Computed values

PBE predicts that Fe3GaBi (space group R-3m) (+1.6% biaxial strain in the (0001) plane) has an a of 5.450 Å, a c of 18.45 Å, a mass density of 9.371 g/cm3, an average nearest-neighbour interatomic distance of 2.577 Å, a shortest Bi nearest-neighbour distance of 2.757 Å and a distance from bismuth to the furthest atom in its first coordination sphere of 3.577 Å.

Experimentally, Si (Fd-3m) has a = 5.43 Å (298 K) and a density of 2.33 g/cm³ (diamond type). r²SCAN predicts that diamond cubic silicon has an a of 5.440 Å, a mass density of 2.318 g/cm3 and an average nearest-neighbour interatomic distance of 2.356 Å.

PBE gives BaAu4Bi2 (space group R-3m) (+2% (0001) biaxial strain) an a of 5.029 Å, a c of 27.43 Å, a mass density of 11.14 g/cm3, an average nearest-neighbour interatomic distance of 3.004 Å, a shortest Bi nearest-neighbour distance of 2.881 Å and a distance from bismuth to the furthest atom in its first coordination sphere of 3.022 Å.

PBE predicts that YInGeSiO7 (space group P1) has an a of 4.865 Å, a cell length b of 5.620 Å, a c of 5.688 Å, a mass density of 4.705 g/cm3, an average nearest-neighbour interatomic distance of 1.788 Å and a shortest Ge nearest-neighbour distance of 1.754 Å.

PBE gives In6GeS (space group P-6m2) an a of 4.906 Å, a c of 12.23 Å, a mass density of 5.166 g/cm3, an average nearest-neighbour interatomic distance of 2.756 Å, a shortest Ge nearest-neighbour distance of 2.781 Å and a distance from germanium to the furthest atom in its first coordination sphere of 2.833 Å.

When SiC (P3m1) is measured, a = 3.08, c = 35.277 Å (diffraction). When SiC (4-layer polytype, P63mc) is measured, the density is 3.21 g/cm³ (ceramic, sintered, mixed 4H/6H, powder with 0.6 wt% O). PBEsol gives 14H-silicon carbide an a of 3.081 Å, a c of 35.26 Å, a mass density of 3.216 g/cm3, an average nearest-neighbour interatomic distance of 1.886 Å and a shortest Si–X distance (X any atom) of 1.885 Å.

Measurements on YCrO3 (Pnma) find a = 5.522, b = 7.534, c = 5.242 Å (290 K, joint Rietveld refinement of X-ray and neutron powder diffraction, on the paper's own axes) and a density of 5780 kg/m³. PBE gives YCrO3 (yttrium chromite) (space group Pnma) ((001)-layered antiferromagnetic order) an a of 5.566 Å, a cell length b of 7.594 Å, a c of 5.263 Å, a mass density of 5.640 g/cm3 and an average nearest-neighbour interatomic distance of 2.045 Å.

PBEsol gives GaAlN2 (space group P3m1) (-2% (0001) biaxial strain) an a of 3.085 Å, a c of 5.152 Å, a mass density of 4.877 g/cm3, an average nearest-neighbour interatomic distance of 1.892 Å, a shortest Ga nearest-neighbour distance of 1.914 Å and a distance from gallium to the furthest atom in its first coordination sphere of 1.953 Å.

r²SCAN predicts that ThRu3Si2 (space group P6/mmm) (+2% biaxial strain in the (11-20) plane) has an a of 5.706 Å, a c of 3.631 Å, a mass density of 9.768 g/cm3, an average nearest-neighbour interatomic distance of 2.571 Å, a shortest Th nearest-neighbour distance of 3.240 Å and a distance from thorium to the furthest atom in its first coordination sphere of 3.631 Å.

As measured, AgBr (Fm-3m) has a = 5.76 Å and a density of 6.473 g/cm³ (bromyrite, 298 K). r²SCAN gives rocksalt silver bromide (space group Fm-3m) an a of 5.783 Å, a mass density of 6.449 g/cm3, an average nearest-neighbour interatomic distance of 2.891 Å, a shortest Br nearest-neighbour distance of 2.891 Å and a distance from bromine to the furthest atom in its first coordination sphere of 2.891 Å.

PBE predicts that HgZnSSe (space group R3m) (at a pressure of 2 GPa) has an a of 4.049 Å, a c of 20.47 Å, a mass density of 6.464 g/cm3, an average nearest-neighbour interatomic distance of 2.454 Å, a shortest Zn nearest-neighbour distance of 2.424 Å and a distance from zinc to the furthest atom in its first coordination sphere of 2.442 Å.

PBE predicts that Hf2CrGa3 (space group Pbcm) has an a of 8.989 Å, a cell length b of 8.487 Å and a c of 5.344 Å.

r²SCAN gives SrAl2ZrO6 (space group P4/mmm) (at a pressure of 2 GPa) an a of 3.672 Å, a c of 7.352 Å, a mass density of 5.506 g/cm3, an average nearest-neighbour interatomic distance of 1.974 Å, a shortest Al nearest-neighbour distance of 1.815 Å and a distance from aluminum to the furthest atom in its first coordination sphere of 1.861 Å.

PBE predicts that Fe4CoPt3 (space group I4/mmm) (+2.4% (001) biaxial strain) has an a of 3.902 Å, a c of 14.31 Å, a mass density of 13.22 g/cm3, an average nearest-neighbour interatomic distance of 2.624 Å, a shortest Co nearest-neighbour distance of 2.601 Å and a distance from cobalt to the furthest atom in its first coordination sphere of 2.759 Å.

In the lab, CoFe (Pm-3m) shows a = 2.86 Å (wairauite) and a density of 8.2 g/cm³ (wairauite). PBEsol gives CoFe (space group Pm-3m) an a of 2.797 Å, a mass density of 8.707 g/cm3 and an average nearest-neighbour interatomic distance of 2.423 Å.

PBE+D3(BJ) predicts that BiSbNb2Cl16 (space group C2) (uniaxial strain ∥ [010]: +3%) has an a of 12.32 Å, a cell length b of 15.49 Å, a c of 7.326 Å, a mass density of 3.104 g/cm3, an average nearest-neighbour interatomic distance of 2.385 Å and a shortest Sb nearest-neighbour distance of 2.378 Å.

PBE gives Ag2Co2AlGaO6 (space group Pmm2) (-1.2% (001) biaxial strain) (remark: not the ground state) an a of 3.313 Å, a cell length b of 3.799 Å, a c of 10.98 Å, a mass density of 6.324 g/cm3, an average nearest-neighbour interatomic distance of 1.997 Å and a shortest Ga nearest-neighbour distance of 1.903 Å.

PBE gives NbTaP2 (space group P-6m2) (uniaxial strain ∥ [1-100]: -3%) an a of 3.258 Å, a c of 6.731 Å, a mass density of 8.849 g/cm3, an average nearest-neighbour interatomic distance of 2.527 Å, a shortest Ta nearest-neighbour distance of 2.528 Å and a distance from tantalum to the furthest atom in its first coordination sphere of 2.543 Å.

r²SCAN gives MgInAlO4 (space group Imma) (-0.75% (001) biaxial strain) an a of 5.877 Å, a cell length b of 6.081 Å, a c of 8.658 Å, a mass density of 4.940 g/cm3, an average nearest-neighbour interatomic distance of 1.971 Å and a shortest Al nearest-neighbour distance of 1.917 Å.

PBEsol predicts that AgCuGa2Se4 (space group I-4) has an a of 5.738 Å, a c of 11.21 Å, a mass density of 5.641 g/cm3, an average nearest-neighbour interatomic distance of 2.435 Å, a shortest Ag nearest-neighbour distance of 2.577 Å and a distance from silver to the furthest atom in its first coordination sphere of 2.577 Å.

PBE gives RhNiCu (space group I4mm) (+1% (001) biaxial strain) an a of 2.676 Å, a c of 10.50 Å, a mass density of 9.942 g/cm3, an average nearest-neighbour interatomic distance of 2.536 Å, a shortest Rh nearest-neighbour distance of 2.556 Å and a distance from rhodium to the furthest atom in its first coordination sphere of 2.676 Å.

Experimentally, Cu2ZnSnSe4 (tetragonal, I-4) has a density of 5.671 g/cm³ (single crystal, grown by Bridgman method, X-ray density). Experimentally, unstrained Cu2ZnSnSe4 (I-4) has a = 5.693 Å (neutron powder diffraction). PBE predicts that kesterite Cu2ZnSnSe4 (space group I-4) (-0.75% uniaxial strain along [001]) has an a of 5.785 Å, a c of 11.44 Å, a mass density of 5.439 g/cm3, an average nearest-neighbour interatomic distance of 2.468 Å, a shortest Sn nearest-neighbour distance of 2.619 Å and a distance from tin to the furthest atom in its first coordination sphere of 2.619 Å.

PBE+U gives Li2CuMn3O8 (space group R-3m) an a of 5.830 Å and a c of 14.71 Å.

PBEsol predicts that InGaAl2P4 (space group R3m) (uniaxial strain ∥ [0001]: +1.5%) has an a of 3.919 Å, a c of 78.37 Å, a mass density of 3.464 g/cm3, an average nearest-neighbour interatomic distance of 2.394 Å, a shortest Al nearest-neighbour distance of 2.371 Å and a distance from aluminum to the furthest atom in its first coordination sphere of 2.394 Å.

PBE predicts that TaNbVN3 (space group P3m1) (+1.2% (0001) biaxial strain) has an a of 2.936 Å, a c of 8.399 Å, a mass density of 9.717 g/cm3, an average nearest-neighbour interatomic distance of 2.182 Å, a shortest Ta nearest-neighbour distance of 2.221 Å and a distance from tantalum to the furthest atom in its first coordination sphere of 2.227 Å.

PBEsol predicts that FePd (iron palladium) (space group R-3m) has an a of 2.672 Å, a c of 12.86 Å, a mass density of 10.16 g/cm3, an average nearest-neighbour interatomic distance of 2.641 Å and a shortest Pd–X distance (X any atom) of 2.641 Å.

PBEsol gives In4AlGaAs2Sb4 (space group Cm) an a of 7.633 Å, a cell length b of 13.28 Å, a c of 7.635 Å, a mass density of 5.437 g/cm3, an average nearest-neighbour interatomic distance of 2.613 Å and a lattice parameter β (conventional cell) of 109.7 deg.

r²SCAN gives ScInP2 (space group P4/mmm) an a of 3.807 Å, a c of 5.530 Å, a mass density of 4.594 g/cm3 and an average nearest-neighbour interatomic distance of 2.692 Å.

PBE+D3(BJ) predicts that MoSeTe (space group R3m) (-1% biaxial strain in the (0001) plane) has an a of 3.356 Å, a c of 19.81 Å, a mass density of 7.800 g/cm3, an average nearest-neighbour interatomic distance of 2.587 Å, a shortest Te nearest-neighbour distance of 2.700 Å and a distance from tellurium to the furthest atom in its first coordination sphere of 2.700 Å.

PBE gives Mn3S2Se (space group I-4m2) (remark: not the ground state) an a of 4.057 Å, a c of 17.19 Å, a mass density of 3.613 g/cm3, an average nearest-neighbour interatomic distance of 2.466 Å, a shortest Se nearest-neighbour distance of 2.556 Å and a distance from selenium to the furthest atom in its first coordination sphere of 2.556 Å.

When unstrained Ti5Ge3 (Mn5Si3 type (D8_8), P63/mcm) is measured, a = 7.552, c = 5.234 Å (X-ray diffraction). PBEsol gives Ti5Ge3 (space group P6_3/mcm) (-2% (0001) biaxial strain) an a of 7.351 Å, a c of 5.197 Å, a mass density of 6.245 g/cm3, an average nearest-neighbour interatomic distance of 2.541 Å, a shortest Ge nearest-neighbour distance of 2.522 Å and a distance from germanium to the furthest atom in its first coordination sphere of 3.049 Å.

PBE predicts that CaLu2ZrCu4 (space group R-3m) (uniaxial strain ∥ [0001]: +0.75%) has an a of 4.768 Å, a c of 24.07 Å, a mass density of 7.731 g/cm3, an average nearest-neighbour interatomic distance of 2.835 Å, a shortest Zr nearest-neighbour distance of 2.784 Å and a distance from zirconium to the furthest atom in its first coordination sphere of 2.876 Å.